Simulation summary

Within GGA-PBE, tetragonal Al1 O3 Y1 (I4/mcm) is found to have a theoretical band-gap energy of 3.73 eV.

cubic Si5 Sn3 (P$\bar{4}$3m) (using the Si$_{5}$Ge$_{3}$ cell parameters) was studied in B3LYP, where its theoretical minimum vertical band gap equals 1.555 eV.

Within GFN1-xTB (tight binding), rock-salt SiC (Fm$\bar{3}$m) is found to have a relative energy vs. the P3m1 polymorph of 830.0 meV per atom.

simple cubic Sn (P = 4 GPa) was studied in optB86b-vdW, where its atomic volume equals 26.8 Å³/atom. Measurements on Sn (I41/amd) at ambient pressure find a volume of 27.05 Å³/atom (diffraction).

Within r2SCAN+rVV10, Cd2SnO4 (Fd-3m) is found to have a theoretical minimum vertical band gap of 0.604 eV.

orthorhombic Re1 S8 V2 W1 (Pmm2) was studied in rev-vdW-DF2, where its DOS near E$_{F}$ (about ±0.4 eV) equals 0.295 states/eV per atom.

Within r2SCAN+rVV10, orthorhombic Ge4 Hf1 Nb1 (F222) (remark: doubtful: it includes the strain energy of another functional's geometry) is found to have a ΔH$_{f}$ of -0.41 eV per atom.

rhombohedral C1 Ge1 Nb2 (R$\bar{3}$m) was studied in SevenNet-0 (machine-learned potential), where its bulk modulus B$_{0}$ equals 186 GPa.